Calculated properties

In the lab, ZrO2 (P21/c) shows a volume of 11.72 Å³/atom (diffraction). We ran PBEsol on anatase-type ZrO2 [I41/amd] and found that its volume is 14 Å³ per atom.
When monoclinic Ga4PAsSb2 [Cm, no. 8] is calculated with PBEsol, the volume is 25 Å³ per atom.
When an atomically thin sheet of WVS2Te2 is calculated with PBE (remark: doubtful), the work function is 4.6 eV.
We ran PBE+D3 on CuO [P42/mmc] (+1.6% biaxial strain in the (001) plane) and found that its density of states within about 0.2 eV of the Fermi level is 0.544 states/eV per atom and its mean Fermi velocity is 3.039 10⁵ m/s.